Simulation summary

Q: What does rVV10 give for Fe7C3 (Pnma)?
A: The volume per atom is 9.2 Å^3/atom.
In experiments on it, the volume is 9.31 Å³/atom (diffraction).

Q: What does LAK give for ZrCl4 (P2/c)?
A: The volume per atom is 27.8 Å^3/atom.
Measurements on it find a volume of 27.82 Å³/atom (diffraction).

Q: What does r2SCAN+D3 give for inverse Heusler Fe2CoSi (F-43m, no. 216)?
A: The volume per atom is 10.6 Å^3/atom.

Task: estimate the r2SCAN+rVV10 result for Na6Si3OS8 (P2_1/c, no. 14).
Answer: volume per atom 21.4 Å^3/atom

Q: What does LAK give for triclinic thallium antimony sulfide (remark: it relaxed far from the starting structure)?
A: The volume per atom is 30.8 Å^3/atom.
Experimentally, it has a volume of 26.66 Å³/atom (diffraction).

Q: What does AM05 give for rutile iridium oxide?
A: The volume per atom is 10.5 Å^3/atom.
Experiment gives it a volume of 10.68 Å³/atom (diffraction).

Q: What does rev-vdW-DF2 give for RbPb2Cl5 (P21/c)?
A: The volume per atom is 28.1 Å^3/atom.

Task: estimate the MS2 result for sillenite Bi12GeO20.
Answer: volume per atom 15.8 Å^3/atom
Measurements on it find a volume of 15.82 Å³/atom (diffraction).

Q: What does PBE+D3 give for TlInP2Se6 (P-1, no. 2) (remark: D3 may have made this false)?
A: The volume per atom is 26.1 Å^3/atom.
Experimentally, it has a volume of 26.06 Å³/atom (175 K, diffraction).

Q: What does optB88-vdW give for CuAu-type NbIr?
A: The volume per atom is 16.1 Å^3/atom.
Experiment gives NbIr (P4/mmm) a volume of 15.65 Å³/atom (diffraction).

Task: estimate the vdW-DF2 result for PbCu2O2 (C2/c, no. 15).
Answer: volume per atom 17.4 Å^3/atom
In experiments on PbCu2O2 (C2/c), the volume is 15.08 Å³/atom (diffraction).

Q: What does BLYP give for NdScO3 (Pnma)?
A: The volume per atom is 13.6 Å^3/atom.
Experiment gives it a volume of 12.91 Å³/atom (diffraction).

Task: estimate the r2SCAN0 result for CuAl2-type diiron boride.
Answer: volume per atom 9.7 Å^3/atom
Experimentally, it has a volume of 9.24 Å³/atom (diffraction).

Q: What does MACE-MPA-0 (a learned potential that was trained on PBE), at its own relaxed structure and not DFT's give for C16 Zr2Ni (I4/mcm)?
A: The volume per atom is 18.7 Å^3/atom.
In experiments on it, the volume is 18.47 Å³/atom (diffraction).

Task: estimate the MS2 result for fluorite-type lutetium dihydride.
Answer: volume per atom 10.3 Å^3/atom
When it is measured, the volume is 10.62 Å³/atom (diffraction).

Task: estimate the r2SCAN+D3 result for zircon lutetium orthovanadate.
Answer: volume per atom 12.7 Å^3/atom
When LuVO4 (I41/amd) is measured, the volume is 12.80 Å³/atom (298 K, diffraction).

Q: What does hybrid DFT (HSE06) give for AlB2-type titanium diboride?
A: The volume per atom is 8.4 Å^3/atom.
In the lab, TiB2 (P6/mmm) shows a volume of 8.59 Å³/atom (diffraction).

Q: What does revPBE give for hcp yttrium (P6_3/mmc, no. 194)?
A: The volume per atom is 33.8 Å^3/atom.
Measurements on it find a volume of 33.18 Å³/atom (diffraction).

Task: estimate the optB88-vdW result for Cs2SnP2Se6 (P2_1/c, no. 14).
Answer: volume per atom 33.2 Å^3/atom
In experiments on it, the volume is 32.97 Å³/atom (293 K, diffraction).

Task: estimate the revPBE result for uranium tetraboride (P4/mbm, no. 127).
Answer: volume per atom 9.9 Å^3/atom
In experiments on UB4 (P4/mbm), the volume is 9.97 Å³/atom (diffraction).

Q: What does DFT-PBEsol give for Na3WO4Cl (P4/nmm, no. 129)?
A: The volume per atom is 16.7 Å^3/atom.
In experiments on it, the volume is 16.83 Å³/atom (293 K, diffraction).

Q: What does HSE06+D3 give for rock salt ytterbium arsenide?
A: The volume per atom is 22.9 Å^3/atom.
As measured, it has a volume of 23.12 Å³/atom (diffraction).

Q: What does rev-vdW-DF2 give for orthorhombic copper zinc silicon sulfide?
A: The volume per atom is 18.1 Å^3/atom.
In the lab, Cu2ZnSiS4 (Pmn21) shows a volume of 18.26 Å³/atom (296 K, diffraction).

Task: estimate the optB86b-vdW result for cobalt diphosphide (P2_1/c, no. 14).
Answer: volume per atom 13.0 Å^3/atom

Q: What does hybrid DFT (HSE06) give for lanthanum tetraboride (P4/mbm, no. 127)?
A: The volume per atom is 11.1 Å^3/atom.
As measured, it has a volume of 11.21 Å³/atom (diffraction).

Q: What does LAK give for LaIr3 (R-3m, no. 166)?
A: The volume per atom is 19.2 Å^3/atom.

Task: estimate the LAK result for δ-erbium(III) sulfide.
Answer: volume per atom 23.8 Å^3/atom
Experimentally, Er2S3 (P21/m) has a volume of 22.95 Å³/atom (diffraction).

Q: What does SCAN give for chromium(II) orthosilicate (Fddd, no. 70)?
A: The volume per atom is 10.8 Å^3/atom.
In the lab, it shows a volume of 10.89 Å³/atom (diffraction).

Task: estimate the rVV10 result for CdI2-type germanium diiodide.
Answer: volume per atom 36.7 Å^3/atom
As measured, GeI2 (P-6m2) has a volume of 32.94 Å³/atom (diffraction).

Task: estimate the DFT-PBE result for Li2BeF4 (R-3).
Answer: volume per atom 11.3 Å^3/atom
Experiment gives it a volume of 10.82 Å³/atom (diffraction).

Q: What does PBEsol, at 300 K with vibrations, on the crystal relaxed again in that give for RhAs3 (Im-3)?
A: The volume per atom is 19.0 Å^3/atom.
Measurements on RhAs3 (Im-3) find a volume of 18.86 Å³/atom (diffraction).

Q: What does PBE+D3 give for Ba3Bi2TeO9 (P-3c1)?
A: The volume per atom is 16.6 Å^3/atom.
Experimentally, Ba3Bi2TeO9 (P-3c1) has a volume of 16.41 Å³/atom (diffraction).